{"compound": "K₅CuSe₃", "space_group": "P-62m", "system": "biaxially strained by -0.75% in the (0001) plane", "method": "PET-OMat-S (machine-learned potential)", "strain-induced change in total energy [meV atom⁻¹]": 0.627, "mean in-plane stress (negative in compression) [GPa]": -0.376}
{"compound": "Cu₂AsCl", "space_group": "P-6m2", "system": "at p = 4 GPa", "method": "PBE+D3(BJ)", "lattice parameter a [angstrom]": 4.026, "c [angstrom]": 15.43, "mass density [g/cm^3]": 5.460, "average nearest-neighbor distance [angstrom]": 2.284, "smallest first-neighbour distance of copper [angstrom]": 2.325, "longest Cu–X distance (X = first-shell neighbor) [angstrom]": 2.534}
{"compound": "LiAl (lithium aluminide)", "space_group": "Fd-3m", "system": "at the lattice parameters of LiGa", "method": "SevenNet-l3i5 (machine-learned potential)", "lowest optical-branch frequency at the BZ center (negative for an imaginary mode) [1/cm]": 246.6}
{"compound": "Cu₂SiO₄", "space_group": "I-42m", "method": "DFT-PBEsol", "remark": "not the ground state", "net spin moment [μ_B/atom]": 0.00}
{"compound": "H2PtO2", "space_group": "P-3m1", "system": "on the lattice of H2NiO2", "method": "rev-vdW-DF2", "density of states N(E) averaged over approximately EF ± 0.2 eV [states/eV per atom]": 0.818}
{"compound": "InAs (indium arsenide)", "system": "biaxially strained by +1.5% in the (110) plane", "method": "DFT-r2SCAN", "atomic volume [Å^3/atom]": 29.1, "observed": "unstrained InAs (F-43m): volume = 27.79 Å³/atom (diffraction)"}
{"compound": "Sr₂GaTaO₆ (strontium gallium tantalate)", "space_group": "Fm-3m", "method": "rev-vdW-DF2", "atomic volume [Å^3/atom]": 12.5, "observed": "Sr2GaTaO6 (I4/m): volume = 12.27 Å³/atom (298 K, diffraction)"}
{"compound": "ordered W₀.₅Mo₀.₅Te₂", "space_group": "P-6m2", "system": "biaxially strained by -1.5% in the (0001) plane", "method": "GLLB-SC", "harmonic mean of the directional hole effective masses [m₀]": 0.542}